| Compound | Space group | Case | Theory | Remark | Result | measured |
|---|---|---|---|---|---|---|
| beta-Nb₂N | P-31m, #162 | neutral vacant Nb site, 27-atom host supercell | DFT-PBE | - | density of states within about 0.4 eV of the Fermi energy 0.440 states/eV per atom | - |
| SnSi5Ge5C | Pm | - | SCAN | - | density of states within about 0.4 eV of the Fermi energy 0.097 states/eV per atom | - |
| monoclinic Pt₂SSe₃ | Pm, #6 | Pt-site In (next to 2 S and 4 Se), 12.5% In substitution | r²SCAN+rVV10 | - | density of states within about 0.4 eV of the Fermi energy 0.177 states/eV per atom | - |
| rock-salt TaC | Fm-3m | P substituting for C, 1 in 16 | SCAN | - | density of states within about 0.4 eV of the Fermi energy 0.285 states/eV per atom | - |
| monoclinic Pt₆SiGe₃ | C2/m, #12 | - | DFT-PBEsol | - | density of states within about 0.4 eV of the Fermi energy 0.351 states/eV per atom; alloy formation enthalpy from the Cmcm parent compounds Pt₃Ge₂ and Pt₃Si₂ 6.230 meV atom⁻¹ | - |
| alpha-SnO | P4/nmm | - | DFT (LDA) | - | density of states within about 0.4 eV of the Fermi energy 0.061 states/eV per atom | - |
| CuAlTe2 | R-3m | neutral Cu-on-Al antisite, 28-atom cell | PBE+D3 | - | density of states within about 0.4 eV of the Fermi energy 0.450 states/eV per atom | - |
| cubic LuFe₂ intermetallic | Fd-3m, #227 | Fe-site Zn, 1 out of 16 | DFT-PBE | - | density of states within about 0.4 eV of the Fermi energy 0.873 states/eV per atom; spin polarization near the Fermi level -19.29 %; largest atomic spin magnetic moment 1.968 μ_B | - |
| Pd2PtCo3O6 | C2/m | - | LDA+U | - | density of states within about 0.4 eV of the Fermi energy 0.176 states/eV per atom | - |
| orthorhombic rhenium molybdenum oxide (Re₂MoO₉) | Cmmm, #65 | neutral vacant O site (site 3 of 4), 24-atom host supercell | DFT-PBE | doubtful | density of states within about 0.4 eV of the Fermi energy 0.374 states/eV per atom | - |
| Ti2HfCN2 | P3m1 | - | SCAN | - | density of states within about 0.4 eV of the Fermi energy 0.337 states/eV per atom | - |
| trigonal tin platinum selenide (SnPt₂Se₆) | P-3m1, #164 | - | optB88-vdW | - | density of states within about 0.4 eV of the Fermi energy 0.187 states/eV per atom | - |
| rhombohedral lithium silver tin germanide (Li₂Ag₄SnGe) | R-3m, #166 | neutral Ag-on-Ge antisite, 32-atom host supercell | DFT-PBE | doubtful | density of states within about 0.4 eV of the Fermi energy 0.222 states/eV per atom | - |
| trigonal Hf₂SSe₂Te | P3m1, #156 | - | r²SCAN+D3(BJ) | doubtful: the average over energy may be far from the value at the Fermi level itself, and can even change the other way | density of states within about 0.4 eV of the Fermi energy 0.307 states/eV per atom | - |
| cubic indium gallium bromide (In₃GaBr₃) | Pm-3m, #221 | Ga-site Sn, 1 out of 4 | DFT-r2SCAN | doubtful | density of states within about 0.4 eV of the Fermi energy 0.244 states/eV per atom | - |
| antiperovskite Ni₃CdC | - | Cd-site Ga, 1 out of 8 | DFT-PBEsol | doubtful | density of states within about 0.4 eV of the Fermi energy 0.608 states/eV per atom | - |
| tetragonal AgCuAl₆ intermetallic | P4/mmm, #123 | Cu-site Pt, 1 out of 4 | DFT (LDA) | - | density of states within about 0.4 eV of the Fermi energy 0.354 states/eV per atom | - |
| B2 RuAl | Pm-3m | - | DFT-PBEsol | - | density of states within about 0.4 eV of the Fermi energy 0.749 states/eV per atom; G_VRH 114.4 GPa; E_Hill 292.5 GPa; elastic modulus C11 337.6 GPa; elastic modulus C12 161.2 GPa; elastic modulus C44 136.1 GPa | shear modulus 106 GPa (polycrystal, experimental column of Table 8), Young's modulus 267 GPa |
| rock-salt HfN | Fm-3m | neutral Hf vacancy, 32-atom cell | rev-vdW-DF2 | - | density of states within about 0.4 eV of the Fermi energy 0.277 states/eV per atom | - |
| Co2NiSi6 | I4/mmm | Pt substituting for Ni, 1 in 5 | DFT-PBEsol | - | density of states within about 0.4 eV of the Fermi energy 0.256 states/eV per atom | - |
| rhombohedral titanium niobium carbide (TiNbC₂) | R-3m, #166 | C-site B, 25% B substitution | DFT-PBEsol | - | density of states within about 0.4 eV of the Fermi energy 0.303 states/eV per atom | - |
| trigonal TaWS₃Se | P3m1, #156 | neutral W-on-Ta antisite, 24-atom host supercell | r²SCAN+D3(BJ) | doubtful | density of states within about 0.4 eV of the Fermi energy 0.245 states/eV per atom | - |
| trigonal NbW₂C₂N | P3m1, #156 | neutral interstitial C, 24-atom host supercell | DFT (LDA) | - | density of states within about 0.4 eV of the Fermi energy 0.227 states/eV per atom | - |
| tetragonal CoCu₂Al intermetallic | P4mm, #99 | Cu-site Pt (next to 2 Al, 4 Co and 8 Cu), 1 out of 16 | DFT-PBEsol | - | density of states within about 0.4 eV of the Fermi energy 0.595 states/eV per atom; spin polarization near the Fermi level -4.70 %; net spin magnetisation per cell 1.67 μ_B; largest atomic spin magnetic moment 0.233 μ_B | - |
| monoclinic SnSi₃C₄ | Cm, #8 | - | DFT-PBE | - | density of states within about 0.4 eV of the Fermi energy 0.233 states/eV per atom | - |
| Hf2ZrSe3Te3 | - | As substituting for Te (site 1 of 3) in a sheet, 16.7% As | DFT-PBEsol | - | density of states within about 0.4 eV of the Fermi energy 0.212 states/eV per atom | - |
| orthorhombic Hf₃ZrC₂N₂ | Pmm2, #25 | neutral vacant Hf site (site 2 of 3), 32-atom host supercell | vdW-DF-cx | - | density of states within about 0.4 eV of the Fermi energy 0.165 states/eV per atom | - |
| orthorhombic FeCoPdNi intermetallic | Pmmm, #47 | - | DFT-r2SCAN | - | density of states within about 0.4 eV of the Fermi energy 0.538 states/eV per atom; spin polarization near the Fermi level -53.83 %; largest atomic spin magnetic moment 3.295 μ_B | - |
| monoclinic AgAl₅ intermetallic | P2/m, #10 | Al-site Ti (next to 1 Ag and 11 Al), 1 out of 30 | BLYP | - | density of states within about 0.4 eV of the Fermi energy 0.391 states/eV per atom | - |
| Sc4Ir7Si6 | Im-3m | Ti substituting for Sc, 1 in 8 | LAK | - | density of states within about 0.4 eV of the Fermi energy 0.399 states/eV per atom | - |
| monoclinic hafnium zirconium hydride (HfZrH₄) | C2/m, #12 | - | WC | - | density of states within about 0.4 eV of the Fermi energy 0.226 states/eV per atom | - |
| hexagonal molybdenum nitride (MoN) | P6₃/mmc, #194 | Mo-site Mn (site 1 of 2), 1-in-16 doping, with -0.8% equibiaxial strain parallel to (0001) | DFT-PBEsol | - | density of states within about 0.4 eV of the Fermi energy 0.424 states/eV per atom; spin polarization near the Fermi level 12.67 %; net spin magnetisation per cell 2.652 μ_B; largest atomic spin magnetic moment 2.462 μ_B | - |